Crystal & Symmetry & System & Method & Result & experiment \\
\hline
Sc6TiNb5O24 & P-1 & (2-11) surface, on: anion & r2SCAN meta-GGA & adsorption energy of atomic hydrogen on a surface anion -2.80 eV & - \\
(310)-oriented ScVRu$_2$ surface & P4/mmm & - & r2SCAN meta-GGA & surface energy 2.43 J m⁻² & - \\
(111)-oriented ThRu$_2$Ga$_2$ surface & Fddd & - & r2SCAN meta-GGA & surface energy 1.34 J m⁻² & - \\
BaCeO$_3$ & Imma & - & HSE06 hybrid DFT & theoretical energy band gap 4.12 eV & BaCeO3 (Pnma): optical gap = 3.1 eV (powder, onset of absorption edge, air-annealed, optical transmission) \\
Ba$_2$CaH$_6$ & Fm$\bar{3}$m & - & r2SCAN meta-GGA & crystallographic density D$_x$ 3.47 g/cm^3; decomposition energy ΔE$_d$ (compound minus competing phases) 192 meV/atom; E$_{coh}$ 2.70 eV atom⁻¹ & - \\
Sr$_3$C$_4$Te & C2/m & - & r2SCAN meta-GGA & r2SCAN electronic dielectric constant 4.14 & - \\
TiNb$_2$MoC$_4$ & P2$_1$/m & - & r2SCAN meta-GGA & ΔH$_f$ -0.56 eV atom⁻¹ & - \\
ScCo7Ga16 & C2/m & - & r2SCAN meta-GGA & bulk elastic modulus 106 GPa & - \\
Mo$_2$Co$_3$Si & P6$_3$/mmc & - & DFT (PBEsol) & net spin moment 0.00 μB per atom & - \\
Ni4Pt2In2N & P4/mmm & - & r2SCAN meta-GGA & modulus of elasticity in shear 61 GPa; Young's modulus E 165 GPa & - \\
calcite CaCO3 & R-3c & - & r2SCAN+rVV10 & ΔH$_f$ -2.48 eV atom⁻¹ & formation enthalpy = -1206.9 kJ/mol, or -2.5017 eV/atom (calcite) \\
Ge3N4 & P31c & - & r2SCAN+rVV10 & ΔH$_f$ -0.23 eV atom⁻¹ & Ge3N4 (phase not stated): formation enthalpy = -65.3 kJ/mol (298 K) \\
KNaNi$_2$Rh$_2$AlSi$_3$ & P4mm & - & r2SCAN+rVV10 & net spin moment 0.00 μB per atom & - \\
Ti$_3$ON$_3$ & I$\bar{4}$3m & - & r2SCAN meta-GGA & crystallographic density D$_x$ 4.49 g/cm^3; decomposition energy ΔE$_d$ (compound minus competing phases) 58 meV/atom; E$_{coh}$ 6.54 eV atom⁻¹; density of states at the Fermi level 0.20 per eV per atom & - \\
(111)-oriented Rb$_2$GdScO$_4$ surface & P2/m & - & r2SCAN+rVV10 & surface energy 0.61 J m⁻² & - \\
HfSn$_2$O$_6$ & P4$_2$/mnm & - & r2SCAN meta-GGA & net spin moment 0.00 μB per atom & - \\
Th$_2$Au$_2$In & P4/mbm & - & r2SCAN meta-GGA & atomic volume 25.7 Å3/atom & - \\
NbAs & P4/nmm & - & r2SCAN meta-GGA & net spin moment 0.00 μB per atom & - \\
Ti3N & R-3c & - & r2SCAN meta-GGA & modulus of elasticity in shear 88 GPa; Young's modulus E 224 GPa & - \\
Zr5Ir3Au7 & Cm & - & r2SCAN meta-GGA & crystallographic density D$_x$ 14.67 g/cm^3; decomposition energy ΔE$_d$ (compound minus competing phases) 11 meV/atom; E$_{coh}$ 5.63 eV atom⁻¹; density of states at the Fermi level 0.32 per eV per atom & - \\
Co$_3$OsIr$_2$ & P$\bar{6}$2m & - & r2SCAN meta-GGA & crystallographic density D$_x$ 16.40 g/cm^3; E$_{coh}$ 6.02 eV atom⁻¹; density of states at the Fermi level 0.72 per eV per atom & - \\
PaZrBi & I4/mmm & (001) surface & DFT (PBEsol) & surface energy 0.80 J m⁻² & - \\
As4CsGe2Ru7Ta4 & I-4m2 & - & r2SCAN+rVV10 & modulus of elasticity in shear 58 GPa; Young's modulus E 146 GPa & - \\
Mg$_2$Zn(CN$_2$)$_3$ & R$\bar{3}$c & - & r2SCAN meta-GGA & bulk elastic modulus 112 GPa & - \\
(01$\bar{1}$4)-oriented V$_5$B$_{12}$ surface & R$\bar{3}$m & - & r2SCAN meta-GGA & surface energy 3.23 J m⁻² & - \\
(10$\bar{1}$7)-oriented Sr$_6$Mg$_2$Sb$_2$Te$_5$ surface & R$\bar{3}$m & - & r2SCAN+rVV10 & ionization energy 3.97 eV & - \\
ScHf$_2$IrGeAs & Pmmn & - & r2SCAN meta-GGA & ΔH$_f$ -1.11 eV atom⁻¹ & - \\
alpha-Fe$_2$O$_3$ & - & ion: H, by: interstitial, directions: 3 & a search for hops corrected in HSE06 (with a learned potential, which alone relaxed some or all structures) & HSE06-calculated migration energy E$_m$ for 3D diffusion of H_i 0.67 eV & - \\
YAl$_3$C$_3$ & P$\bar{3}$1m & - & r2SCAN meta-GGA & atomic volume 13.3 Å3/atom & - \\
(100)-oriented Pd$_2$ZnSi surface & P2$_1$ & - & r2SCAN meta-GGA & surface energy 1.27 J m⁻² & - \\
SnV$_2$Br$_6$ & P$\bar{3}$1c & - & r2SCAN+rVV10 & surface energy weighted by Wulff facet area fractions 0.28 J m⁻²; relative area of the most exposed facet family in the Wulff construction 56 %; Wulff shape flatness 1; elongation of the crystal's equilibrium form 2.09; Wadell sphericity of the Wulff polyhedron 0.88; E$_f$ of a 5 nm nanoparticle -1.007 eV atom⁻¹ & - \\
Ba$_2$SiSe$_2$S$_2$ & P2$_1$/m & - & PBEsol ΔSCF, scaled to measurement & predicted lowest Ce³⁺ 4f → 5d excitation energy 3.27 eV & - \\